{"compound": "AgIrCo₂", "space_group": "No. 123", "method": "DFT-PBEsol", "remark": "without LO-TO splitting", "top zone-centre optical mode [cm^-1]": 243}
{"compound": "SnSe", "system": "sheet", "method": "DFT-PBEsol", "theoretical band gap [eV]": 0.70}
{"compound": "Fe₂PtNi₉", "space_group": "No. 123", "system": "-2% uniaxial strain along [100]", "method": "EAM (force field)", "volume [A^3/atom]": 11.1}
{"compound": "NbWAsP₃", "space_group": "No. 8", "system": "+2.4% biaxial strain in the (001) plane", "method": "DFT-PBEsol", "longest center-to-vertex distance in the As coordination polyhedron [angstrom]": 2.913, "εzz (z normal to the (001) plane) [%]": -2.072}
{"compound": "NaBiSe₂", "space_group": "No. 166", "method": "DFT-PBE", "ρ [g/cc]": 5.860, "mean nearest-neighbour distance [angstrom]": 3.000, "a-axis length [angstrom]": 4.232, "lattice parameter c [angstrom]": 21.37, "average distance from the Bi site to its 6 nearest neighbors [angstrom]": 2.977, "experimental value": "NaBiSe2 (NaCl type, disordered cations, Fm-3m): density 6.4 g/cm³ (powder, pycnometer)"}
{"compound": "CsPt₂Se₃", "space_group": "No. 166", "system": "-1% biaxial strain in the (10-10) plane", "method": "DFT-PBE", "theoretical band gap [eV]": 0.93}
{"compound": "Ga2SeS", "space_group": "P3m1", "system": "P3m1 order with 33% unlike pairs", "method": "PET-OMAD-S+D3(BJ) (machine-learned potential)", "volume [A^3/atom]": 21.5}
{"compound": "ordered In₀.₅Ga₀.₅Se", "space_group": "No. 156", "system": "+1.5% biaxial strain in the (0001) plane", "method": "r2SCAN+D3(BJ)", "a-axis length [angstrom]": 3.938, "lattice parameter c [angstrom]": 32.85, "ρ [g/cc]": 5.156, "mean nearest-neighbour distance [angstrom]": 2.559, "shortest bond length from Se to its first coordination sphere [angstrom]": 2.513, "longest center-to-vertex distance in the Se coordination polyhedron [angstrom]": 2.626}
{"compound": "Al3PAs2", "space_group": "P3m1", "method": "PET-OMAD-S (machine-learned potential)", "C44 [GPa]": 32.31, "Poisson's ratio (Voigt–Reuss–Hill average)": 0.280, "empirically estimated Vickers hardness [GPa]": 5.610, "longitudinal wave velocity of the polycrystalline aggregate [km/s]": 6.084, "vt (polycrystal) [km/s]": 3.362, "Debye temperature ΘD from the average sound velocity [K]": 397.8}
{"compound": "Pt₃NiSi₄", "space_group": "No. 6", "system": "+2% biaxial strain in the (010) plane, other dimensions held", "method": "PET-OMat-S (machine-learned potential)", "strain energy per atom [meV atom⁻¹]": 12.76, "half-trace of the in-plane stress tensor (compression negative) [GPa]": 6.637}
{"compound": "SiC", "space_group": "P63/mmc", "method": "DFT-PBE", "ρ [g/cc]": 3.902, "mean nearest-neighbour distance [angstrom]": 2.043, "a-axis length [angstrom]": 2.877, "lattice parameter c [angstrom]": 4.762, "d_min(Si–any atom) [angstrom]": 2.043, "experimental value": "SiC (4H, P63mc): density 3.2 g/cm³"}
{"compound": "YInGa₂O₆", "space_group": "No. 146", "method": "HSE03", "theoretical smallest direct gap [eV]": 3.699}
{"compound": "ScIn4Al3N8", "space_group": "Pm", "method": "DFT-PBEsol", "volume [A^3/atom]": 13.4}
{"compound": "CuAuSn₈", "space_group": "No. 21", "method": "DFT-PBEsol", "volume [A^3/atom]": 24.1}
{"compound": "LaScTa₂Se₈", "space_group": "No. 8", "method": "MACE-MPA-0 (machine-learned potential)", "volume [A^3/atom]": 28.0}
{"compound": "ordered Ge₀.₃₇₅Si₀.₆₂₅", "space_group": "No. 35", "system": "at 2 GPa", "method": "GW (G0W0 from PBE)", "theoretical band gap [eV]": 0.78}
{"compound": "Cu₁₂AlZnBi₂", "space_group": "No. 187", "system": "-2.4% uniaxial strain along [11-20]", "method": "BLYP", "density of states within about 0.4 eV of the Fermi energy [states/eV per atom]": 0.302}
{"compound": "AgZn", "space_group": "No. 166", "method": "DFT-PBEsol", "volume [A^3/atom]": 15.4, "experimental value": "AgZn (Pm-3m): volume 15.72 Å³/atom (diffraction)"}
{"compound": "ordered W₀.₅Mo₀.₅Te₂", "system": "nanosheet, +6% uniaxial strain along a shortest lattice vector, other dimensions held", "method": "HSE03", "theoretical band gap [eV]": 1.08}
{"compound": "2H-tungsten(IV) selenide", "space_group": "No. 194", "method": "optB88-vdW", "theoretical band gap [eV]": 1.02, "experimental value": "band gap 1.2 eV (2H)"}
{"compound": "cubic strontium cobaltate", "system": "-1% biaxial strain in the (001) plane", "method": "MACE-MPA-0 (machine-learned potential)", "strain energy per atom [meV atom⁻¹]": 0.558, "half-trace of the in-plane stress tensor (compression negative) [GPa]": -0.825}
{"compound": "BaCaTi2O6", "space_group": "P4/mmm", "system": "+3.6% shear strain between [110] and [001]", "method": "DFT-HSE06", "theoretical band gap [eV]": 3.26}
{"compound": "V2O5", "space_group": "C2/m", "system": "on the lattice of Ta2O5", "method": "DFT-PBE", "remark": "without LO-TO splitting", "top zone-centre optical mode [cm^-1]": 937, "experimental value": "unstrained V2O5 (Pmmn): highest zone-centre phonon 992 cm⁻¹ (Raman spectroscopy)"}
{"compound": "ordered ZnS₀.₂₅Se₀.₅Te₀.₂₅", "space_group": "No. 156", "system": "+0.8% biaxial strain in the (0001) plane", "method": "GLLB-SC", "directional harmonic mean hole mass ⟨1/mh*⟩⁻¹ [m₀]": 0.307}